DFT results

crystal, space group, system, experimental value, theory, remark, result
Ge3Si3N8, Imm2, "point defect V(N)^0 (site 1 of 4), pure-element reservoirs, 28-atom supercell", -, r2SCAN, -, formation enthalpy 4.45 eV
K3CsBr4, Im-3m, "point defect Te(Br), 1/16 substitution", -, HSE06@PBE, -, calculated widest gap in the density of states around E_F 2.607 eV; calculated electronic gap between occupied and empty levels 1.178 eV; total magnetic moment per cell 1 μ_B; largest local magnetic moment (spin contribution) 0.335 μ_B
anti-NiAs-type NbN, -, -, volume = 10.55 Å³/atom (diffraction), PBE, -, mean atomic volume 10.8 Å3/atom
CdKSb, P4/nmm, "point defect Ge(Sb), 1/8 substitution", -, r2SCAN, -, "length of lattice vector a 4.768 Å; cell parameter along the c axis 8.347 Å; ⟨d_NN⟩ (dopant site, 4-fold coordination) 2.808 Å; volume change per atom -1.682 %"
W2SSe3, P-1, "point defect V(Se)^0 (site 3 of 3), 24-atom simulation cell", -, PBE0@PBE, -, calculated widest gap in the density of states around E_F 1.591 eV; calculated electronic gap between occupied and empty levels 1.591 eV
VGe3, Pm-3n, "neutral H interstitial, 32-atom cell", -, LDA, -, DOS within ~0.4 eV of E_F 0.736 states/eV per atom; spin polarization P close to the Fermi level -16.74 %; total magnetic moment per cell 9.897 μ_B; largest local magnetic moment (spin contribution) 1.117 μ_B
Li2SiO3(1 1 0) surface, Cmc21, 13.7 Å thick, -, r2SCAN, -, average distance from each atom to its closest neighbor 1.696 Å; distance between the top and bottom atomic planes of the slab 12.59 Å; shortest nearest-neighbor distance 1.559 Å
NbP(1 1 0) surface, I41md, 3.5 Å thick, -, r2SCAN, -, work function Φ 4.28 eV
ReO3-type WO3, -, "point defect Li(i)^0, 32-atom cell, W-rich growth conditions", -, vdW-DF-C09, doubtful: it includes the strain energy of another functional's geometry, formation enthalpy -3.46 eV
GaIn4SbAs4, Imm2, -, -, PBE, doubtful: it includes the strain energy of another functional's geometry, ΔE_mix vs. Imm2 In4GaSb5 and Imm2 In4GaAs5 1.714 meV per atom
perovskite TiYO3, Pnma, -, "volume = 11.55 Å³/atom (293 K, diffraction)", MACE-MPA-0 (machine-learned potential), -, mean atomic volume 11.7 Å3/atom
GaAl4As5, Cm, "(010) surface, 8.0 Å film", -, HSE06@PBE, -, E_vac − E_CBM 3.85 eV
hexagonal CdTe(10-10) surface, -, 16.1 Å thick, -, PBE, -, average distance from each atom to its closest neighbor 2.826 Å; distance between the top and bottom atomic planes of the slab 14.00 Å; shortest nearest-neighbor distance 2.740 Å
GaAl3BAs5, R3m, -, -, PBE, -, density 4.048 g/cm3; average distance from each atom to its closest neighbor 2.372 Å; mean bond length at the Ga site for 4-fold coordination 2.463 Å; mean bond length at the Al site for 4-fold coordination 2.456 Å
CdGeP2(11-20) surface, R3m, 8.0 Å thick, -, PBEsol, -, surface energy 0.41 J/m²
beta-quartz-type BeF2(10-11) surface, -, 6.6 Å thick, -, r2SCAN, -, E_vac − E_CBM 2.14 eV